With r2SCAN+rVV10, we obtain for a (111)-oriented Sc2CrH6 surface (Fm-3m) (slab thickness = 3.7 Å) a calculated smallest direct gap of 0.975 eV.

Measurements on VNi2Ga (Fm-3m) find a = 5.806 Å (diffraction). Calculations on Heusler VNi2Ga with r2SCAN meta-GGA yield a lattice parameter a of 5.741 angstrom, a ρ_calc of 8.356 g/cm³, a mean distance to the closest neighbouring atom of 2.486 angstrom and a shortest interatomic distance d_min of 2.486 angstrom.

With r2SCAN meta-GGA, we obtain for a (100)-oriented In8Sn3 surface (C2/m) (slab thickness = 5.1 Å) a N(E) within ~0.2 eV of E_F of 0.514 states/eV per atom.

Calculations on a (001)-oriented Al2VO5 surface (Cmcm) (slab thickness = 9.6 Å) with r2SCAN+D3(BJ)-ATM yield a net magnetization of 0.12 μB per atom.

Calculations on CaCdZn2 (P21/m) with DFT (PBEsol) yield a N(E) within ~0.4 eV of E_F of 0.521 states/eV per atom.

With r2SCAN meta-GGA, we obtain for PbCd3Se2S2 (Cm) an average electron effective mass of 0.37 m_0.

Calculations on Te_i^× in Ga8TeSe5S2 (Pm) (32 atoms/cell) with r2SCAN+D3(BJ) yield a largest atomic shift in the host crystal of 0.643 angstrom.

Calculations on Nb3SeS (Cmcm) with r2SCAN+D3(BJ) yield an enthalpy of formation of -0.82 eV atom⁻¹.

Calculations on the (10-11) surface of La4ZnAl2 (R-3m) (13.4 Å film) with r2SCAN+SOC yield a N(E) within ~0.2 eV of E_F of 0.961 states/eV per atom.

With r2SCAN+rVV10, we obtain for V_B^× in CoGaB2O6 (R-3) (relative to the pure elements, supercell of 40 atoms) (remark: doubtful: the run may have ended in a false, metastable or unconverged electronic or spin state) a defect formation enthalpy ΔH_f of 9.96 eV.

Calculations on CrNbCN (R3m) with r2SCAN meta-GGA yield a calculated E_gap of 0.00 eV.

Calculations on a (11-20)-oriented Ti2AlC surface (R3m) (slab thickness = 9.1 Å) with HSE06 hybrid DFT yield a vacuum work function of 2.93 eV.

With HSEsol, we obtain for the (010) surface of Be2CdSe3 (Fdd2) (5.8 Å film) a calculated smallest direct gap of 3.145 eV.

With HISS, we obtain for Pt3Cu2Al10 (C2/m) (remark: doubtful) a N(E) within ~0.4 eV of E_F of 0.304 states/eV per atom.

With GAM, we obtain for Hg_Ga (5-fold site) in SrAu2Ga2 (Cmme) (sublattice concentration 1/12) (remark: doubtful: it includes the strain energy of another functional's geometry) a substitution energy of 0.81 eV.

Calculations on a (100)-oriented Cs2PbCl2At2 surface (I4/mmm) (slab thickness = 5.7 Å) with DFT-LDA yield a calculated smallest direct gap of 2.674 eV.

Calculations on a (001)-oriented Pd6AuIn5 surface (Immm) (slab thickness = 20.5 Å) with PET-MAD-S 1.6 (machine-learned potential) yield a surface energy γ of 0.98 J/m^2.

With PET-MAD-S 1.6 (machine-learned potential), we obtain for IrPd3As8 (R-3) (remark: without LO-TO splitting) a highest phonon wavenumber at q = 0 (without LO–TO splitting) of 272 cm-1.

Calculations on the (11-20) surface of TaVN (P3m1) (6.0 Å film) with HSE06 hybrid DFT yield a N(E) within ~0.2 eV of E_F of 0.476 states/eV per atom.

Calculations on Ba_Cs in CsGdS2 (R-3m) (sublattice concentration 1/7) with optPBE-vdW (remark: doubtful) yield a total magnetic moment per cell of 48.46 μ_B and a largest single-site spin moment (m_max) of 6.719 μ_B.

Calculations on Mn3AlB4 (Pmmm) with WC yield a N(E) within ~0.4 eV of E_F of 0.507 states/eV per atom, a spin polarization near the Fermi level of 12.77 % and a largest single-site spin moment (m_max) of 1.592 μ_B.

Calculations on ordered PbSi1.5Ge2.5 (Imm2) with DFT (PBEsol) yield an enthalpy of formation of 0.17 eV atom⁻¹.

With r2SCAN meta-GGA, we obtain for a (001) surface slab of HfGe (around 10 Å in thickness) a N(E) within ~0.2 eV of E_F of 0.285 states/eV per atom.

Calculations on a (101)-oriented Ta2Mo3 surface (P4/mmm) (slab thickness = 12.5 Å) with HSE12s yield a vacuum work function of 3.61 eV.